Computed values

Calculations on Na3InI2Cl4 (space group P-1, no. 2) (biaxially strained by +1% in the (001) plane) with DD-r2SCANH yield a theoretical energy gap of 4.67 eV.
With LDA, we obtain for InNbF6 (space group Fm-3m, no. 225) a theoretical energy gap of 3.46 eV.
Calculations on TaVIr2O8 (space group Immm) (-1% biaxial strain in the (001) plane) with HISS (remark: doubtful) yield a strain energy E_s of 5.409 meV atom⁻¹ and a ⟨σ_∥⟩ (tension positive) of -8.397 GPa.
Calculations on tetragonal ZrO2 (uniaxially strained by +1% along [001]) with MS-B86bl yield an average volume per atom of 11.6 Å³/atom. As measured, unstrained ZrO2 (P42/nmc) has a volume of 11.13 Å³/atom (diffraction).
With PBEsol, we obtain for ScAl2B2N5 (space group Imm2) a theoretical energy gap of 1.65 eV.
Calculations on AcLuS3 (space group Cmcm) with r2SCAN+rVV10 yield an orientationally averaged effective hole mass (harmonic average) of 0.526 m_0.
With PBEsol+DMFT, we obtain for cubic BaNbO3 (under 10 GPa) a largest long-lived d-shell local moment in the paramagnetic state of 0.163 Bohr magnetons, a largest instantaneous d-shell magnetic moment of 1.481 Bohr magnetons and a mass enhancement m*/m of 1.208.
With PBEsol, we obtain for Nb2Pd (space group I4/mcm, no. 140) an average volume per atom of 17.0 Å³/atom.